Within rev-vdW-DF2, Ba₂HgS₅ (space group Pnma) is found to have a calculated band gap of 1.57 eV.

ZnTe (r2SCAN+rVV10 optimized structure) was studied in AFQMC, under hydrostatic pressure (remark: in a supercell of 8 atoms, carried to the infinite crystal by the RPA), where its bulk elastic modulus equals 54 GPa. In experiments on ZnTe (F-43m), the bulk modulus is 51 GPa.

Within hybrid DFT (HSE06), InF₃ (space group R3̄c) is found to have a calculated band gap of 6.33 eV. In the lab, it shows a band gap of 8.2 eV.

Within optB86b-vdW, MoPt2-type VPt2 (space group Immm) is found to have a magnetic moment of 0.00 μB/atom.

Within HSE06 with spin-orbit coupling, Zn₂P₂S₆ (space group C2/m) (r2SCAN+rVV10 optimized structure) is found to have a calculated smallest direct gap of 3.57 eV.

Within revTPSS, rock-salt CsH (space group Fm3̄m) is found to have an elastic tensor component C33 of 23.0 GPa, an elastic tensor component C44 of 5.4 GPa and an elastic tensor component C66 of 5.4 GPa.

rock-salt KBr was studied in HSE06+D3, where its elastic tensor component C33 equals 46.6 GPa, its elastic tensor component C44 equals 4.8 GPa and its elastic tensor component C66 equals 4.8 GPa. Measurements on it find a C44 of 5 GPa (NaCl type, single crystal).

Within DFT (PBE), high-temperature Ru₂Ge₃ is found to have a lattice constant a of 5.779 Å and a cell parameter along the c axis of 9.352 Å. Experiment gives it a = 5.709 Å (tetragonal Ru2Si3 type, x-ray diffraction).

Within HSE06+D3, KSb (space group P21/c) is found to have a lattice constant a of 7.005 Å, a unit-cell parameter b of 6.778 Å, a cell parameter along the c axis of 13.079 Å and a β of 115.53 deg. In experiments on it, a = 7.156, b = 6.917, c = 13.355 Å (diffraction, on the paper's own axes).

β-Ge₃N₄ was studied in DFT (PBEsol), where its lattice constant a equals 8.055 Å. When it is measured, a = 8.028, c = 3.077 Å (β).

TeCl₄ (space group C2/c) was studied in r2SCAN-L, where its volume equals 31.0 Å³/atom. When it is measured, the volume is 29.59 Å³/atom (173 K, diffraction).

Within DFT (r2SCAN), Fe3C-type Pd₃Si is found to have a heat of formation of -0.60 eV/atom. Measurements on Pd3Si (Pnma) find a formation enthalpy of -253 kJ/mol, or -0.655 eV/atom (298 K).

chalcopyrite LiInTe₂ (space group I4̄2d) was studied in SCAN, where its heat of formation equals -0.71 eV/atom.

PbTaSe2 (space group P-6m2) was studied in LAK, where its volume equals 26.0 Å³/atom. In the lab, it shows a volume of 23.96 Å³/atom (diffraction).

Nd₂Te₃ (space group Pnma) was studied in r2SCAN+rVV10, where its heat of formation equals -1.74 eV/atom. In experiments on Nd2Te3 (phase not stated), the formation enthalpy is -190 kcal/mol (298 K).

Li2EuGeS4 (space group I-42m) was studied in r2SCAN+rVV10, where its volume equals 20.2 Å³/atom.

helvite (Be₃Mn₄Si₃O₁₂S) was studied in BLYP, where its bulk elastic modulus equals 106 GPa. Experiment gives it a bulk modulus of 111 GPa (helvite, single crystal, single-crystal compression).

Within r2SCAN+D4, CePO₄ (space group P2₁/c) is found to have a heat of formation of -3.29 eV/atom. Experimentally, CePO4 (P21/c) has a formation enthalpy of -1942.6 kJ/mol (monazite, 298 K).

Within optB86b-vdW, zircon-type HoPO₄ (remark: 4f levels left out) is found to have a calculated smallest direct gap of 6.06 eV.

Ba₂CuTeO₆ (space group C2/m) was studied in revPBE+D3, where its m_spin(Cu) equals 0.54 μ_B.

fangite (Tl₃AsS₄) was studied in LAK, where its volume equals 30.7 Å³/atom. As measured, it has a volume of 27.39 Å³/atom (diffraction).

Within revPBE, D024 ZrPd3 (space group P63/mmc) is found to have a heat of formation of -0.81 eV/atom. In experiments on it, the formation enthalpy is -337.6 kJ/mol, or -0.8747 eV/atom (powder, direct synthesis calorimetry).

Within PBE+D3, cubic BaF₂ is found to have a NAC-corrected ω_max at Γ of 330 cm⁻¹ and a longitudinal-optical (LO) phonon frequency at the Brillouin zone center of 330 cm⁻¹. Experimentally, it has a zone-centre LO phonon of 326 cm⁻¹ (infrared absorption).

Within HSE06+D3, CaMgSi (space group Pnma) is found to have a calculated band gap of 0.20 eV. In experiments on it, the band gap is 0.26 eV (photoemission).